{"compound": "Ag₂CdSiS₃Se", "space_group": "Cm", "system": "(0 1 0) surface, d_slab = 11.7 Å", "method": "HISS+SOC", "calculated direct gap Eg,dir [eV]": 2.764}
{"compound": "scandium bismuth oxide ScBiO₃", "space_group": "P2₁/c", "system": "(0 0 1) surface, d_slab = 11.3 Å", "method": "HSEsol+SOC", "calculated direct gap Eg,dir [eV]": 3.921}
{"compound": "magnesium cadmium zinc selenide MgCdZnSe₃", "space_group": "P3m1", "system": "(112̄0) surface, d_slab = 8.3 Å", "method": "HSE06", "calculated direct gap Eg,dir [eV]": 2.832}
{"compound": "copper sesquioxide (Cu₂O₃)", "space_group": "Fdd2", "system": "(0 1 0) surface, d_slab = 11.9 Å", "method": "HISS", "calculated direct gap Eg,dir [eV]": 2.165}
{"compound": "CsCNSe", "space_group": "Pnma", "system": "(0 1 0) surface, d_slab = 6.3 Å", "method": "r²SCAN", "calculated direct gap Eg,dir [eV]": 4.419}
{"compound": "rubidium nickel antimonide Rb₂NiSb₂", "space_group": "Cmcm", "system": "(1 0 0) surface, d_slab = 14.7 Å", "method": "HISS+SOC", "calculated direct gap Eg,dir [eV]": 1.254}
{"compound": "InAl₄As₃Sb₂", "space_group": "C2", "system": "(1 0 0) surface, d_slab = 4.7 Å", "method": "HSE06", "calculated direct gap Eg,dir [eV]": 0.577}
{"compound": "AsP", "space_group": "R3̄m", "system": "isolated sheet, 2 ML", "method": "HSEsol", "calculated direct gap Eg,dir [eV]": 2.341, "experiment": "bulk P0.5As0.5 (alloy, Cmce): band gap 0.26 eV (absorption edge from polarised infrared reflection)"}
{"compound": "Cd₂ZnS₂Te", "space_group": "Imm2", "system": "(0 1 0) surface, d_slab = 6.3 Å", "method": "HSE06", "calculated direct gap Eg,dir [eV]": 1.825}
{"compound": "potassium cadmium zinc arsenide KCd₂Zn₂As₃", "space_group": "R3̄m", "system": "(112̄0) surface, d_slab = 4.2 Å", "method": "HSE12", "calculated direct gap Eg,dir [eV]": 2.157}
{"compound": "SrO", "system": "(10-11) film, about 15 Å thick, with S for the outermost O", "method": "HSE12", "calculated direct gap Eg,dir [eV]": 2.627}
{"compound": "tin zirconium bromide SnZrBr₆", "space_group": "C2/m", "system": "isolated sheet, 1-layer", "method": "HISS+SOC", "calculated direct gap Eg,dir [eV]": 3.019, "reciprocal of the direction-averaged inverse hole effective mass [m_0]": 0.291}